According to PET-OMat-S (machine-learned potential), indium gallium phosphide (InGaP₂) (R3m) (remark: without LO-TO splitting) has a highest optical phonon frequency at Γ of 353 1/cm. In the lab, InGaP2 (alloy, F-43m) shows a highest zone-centre phonon of 372 cm⁻¹ (infrared transmission).
According to DFT (r2SCAN), Zr2BTe (P63/mmc) has a ρ(300 K) of 36.8 μΩ·cm.
At the DFT (PBEsol) level, IrIn2 (I4/mcm) shows a N(E) within ~0.2 eV of E_F of 0.484 states/eV per atom, a VRH shear modulus G of 44.94 GPa, an isotropic Young's modulus in the Voigt–Reuss–Hill (VRH) scheme of 119.3 GPa, an elastic stiffness coefficient c11 of 162.5 GPa, an elastic stiffness coefficient c12 of 113.7 GPa and an elastic stiffness coefficient c13 of 72.55 GPa.
According to PET-MAD-S 1.6 (machine-learned potential), CaCu₂Sn intermetallic (R3̄m) has a VRH shear modulus G of 28.81 GPa, an isotropic Young's modulus in the Voigt–Reuss–Hill (VRH) scheme of 73.50 GPa, an elastic stiffness coefficient c11 of 144.9 GPa, an elastic stiffness coefficient c12 of 60.51 GPa, an elastic stiffness coefficient c13 of 18.67 GPa and an elastic stiffness coefficient c33 of 63.89 GPa.
At the DFT-LDA level, Ag₄Al₄S₅O₃ (P1) shows an electron effective mass m* of 0.25 m0.
At the DFT (PBEsol) level, AgSb₂Sn (P4mm) shows an enthalpy of formation of 0.14 eV/atom.
At the PET-OMAD-S (machine-learned potential) level, Cd₃Sn₃Bi₂AsSb₃ (Cm) shows a VRH shear modulus G of 11.09 GPa, an isotropic Young's modulus in the Voigt–Reuss–Hill (VRH) scheme of 30.35 GPa, a highest Γ-point phonon frequency of the simulation cell of 219.5 1/cm, a ΔH_mix relative to CdSnAsSb (R3m) and CdSnBiSb (R3m) of -4.881 meV atom⁻¹, a ν_VRH of 0.368 and a speed of sound (longitudinal, polycrystalline) of 2.897 km/s.
According to AM05, Cs₃ClI₂ (P3̄m1) has a harmonic average of the effective mass of holes over crystal directions of 1.864 m0.
At the HSEsol level, Ta₂VRu₃Co₃Pt₃ (P1̄) shows a calculated electronic band gap of 0.00 eV.
According to DFT (PBEsol), Hf₈CoRhZn₂ intermetallic (I4/mmm) has a calculated electronic band gap of 0.00 eV.
At the hybrid DFT (HSE06) level, Ir₄Sb₄TeSe₃ (R3) shows an average volume per atom of 20.3 A^3/atom.
At the PET-MAD-S 1.6 (machine-learned potential) level, sodium silver gold fluoride (Na₂AgAuF₄) (Pm) shows a Debye temperature from elastic constants of 198.0 K.